DFT results

At the SCAN level, the lanthanum lutetium boride LaLuB12 in Fm-3m (remark: doubtful: it includes the strain energy of another functional's geometry) shows a ΔE_mix vs. Pm-3m LuB6 and Pm-3m LaB6 of 4.765 meV atom⁻¹.

According to DFT (PBE), the (110) surface of chalcopyrite CuGaS2 in I-42d (11.3 Å film) (remark: doubtful: it includes the strain energy of another functional's geometry) has a surface formation energy of 0.40 J/m².

At the DFT (PBEsol) level, IrPtGe2 in Pmn21 shows an E_f of -0.40 eV atom⁻¹.

According to PET-MAD-S 1.6 (machine-learned potential), ordered PdSi0.75Ge0.25 in Pm has a V/N of 15.1 A^3/atom.

According to DFT (PBEsol), a neutral Rh interstitial in Al2Rh in P4/mmm (24-atom cell) has a near-Fermi-level density of states (DOS, window half-width ≈ 0.4 eV) of 0.352 states/eV per atom.

According to DFT (r2SCAN), a (11-20)-oriented surface of nickel cobalt silicide NiCo2Si6 in P-3m1 (7.5 Å thick) has a WF of 5.09 eV.

At the hybrid DFT (HSE06) level, a neutral Se-on-W antisite (next to 6 Se) in WSeS in P-6m2 (24-atom cell) shows a computed widest band gap in the vicinity of the Fermi level of 0.384 eV and a computed energy separation between the highest filled and lowest empty states of 0.000 eV. As measured, WSeS (P3m1) has an optical gap of 1.84 eV (film, 1 layer, photoluminescence band centre).

At the DFT (PBE) level, a (11-20)-oriented surface of WSiC2 in P3m1 (7.7 Å thick) (remark: doubtful: the gap is so narrow that the bands may be crossed or inverted) shows a computed bandgap of 0.13 eV.

According to DFT (PBEsol), a (001)-oriented surface of intermetallic PtCu2 in I4/mmm (4.9 Å thick) has a WF of 4.45 eV.

At the revPBE level, a (010)-oriented surface of titanium vanadium silicide TiVSi4 in Amm2 (6.9 Å thick) shows a computed bandgap of 0.00 eV.

According to MACE-MPA-0+D3(BJ) (machine-learned potential), a neutral Bi-on-Sb antisite in BiSbSeTe2 in R3m (in-plane strain: +2.4% biaxial, plane: (0001), cell size: 35 atoms, μi = μi(pure element)) has an energy of formation of -0.34 eV.

According to DFT (PBEsol), intermetallic AgAu2In in F222 has a computed bandgap of 0.00 eV.

According to PET-OMat-S (machine-learned potential), a (001)-oriented surface of rutile-type RuO2 (7.7 Å thick) has a surface formation energy of 1.83 J/m².

According to optB88-vdW, a (11-20)-oriented surface of zirconium niobium nitride ZrNbN2 in P-6m2 (9.2 Å thick) has a WF of 4.07 eV.

According to PET-OMAD-S (machine-learned potential), an isolated sheet of tantalum molybdenum selenide TaMoSe4 has an E_f of -0.77 eV atom⁻¹.

At the DFT (PBE) level, a neutral Se vacancy (6-fold site) in Ti3Se4 in P63/m (28-atom cell, Se-rich) (remark: doubtful: it includes the strain energy of another functional's geometry) shows an energy of formation of 3.27 eV.

At the DFT (PBEsol) level, a (11-20)-oriented surface of ordered Sn1.5Ge0.5C in P3m1 (3.7 Å thick) shows a computed bandgap of 0.60 eV.

According to DFT (r2SCAN), the (001) surface of C49 HfSi2 in Cmcm (3.6 Å film) has a WF of 4.35 eV. When HfSi2 (Cmcm) is measured, the work function is 4.51 eV (298 K).

According to DFT (LDA), a (001)-oriented surface of rock salt InN in Fm-3m (4.7 Å thick) has a near-Fermi-level density of states (DOS, window half-width ≈ 0.2 eV) of 0.151 states/eV per atom.

According to PBE+D3, In substituting for Ga (site 3 of 5) in Ga5AlAs6 in P3m1 (1 in 20) (remark: doubtful: it includes the strain energy of another functional's geometry) has a substitution energy E_sub of 0.40 eV.

At the DFT (PBE) level, a neutral Al-on-N antisite in zinc blende AlN (supercell of 32 atoms) shows a total spin magnetic moment of the cell of 2.03 μ_B and a largest atomic spin magnetic moment of 0.265 μ_B.

According to DFT (r2SCAN), ZrSiSe in P4/nmm (remark: doubtful: it includes the strain energy of another functional's geometry) has an E_f of -1.20 eV atom⁻¹.

At the DFT (PBEsol) level, La2AlGaO6 in R-3 (remark: doubtful) shows a reciprocal of the direction-averaged inverse hole effective mass of 1.605 m0.

At the PET-OMAD-S (machine-learned potential) level, the (010) surface of Ta2O5 in Pmmn (6.5 Å film) shows a surface formation energy of 0.78 J/m².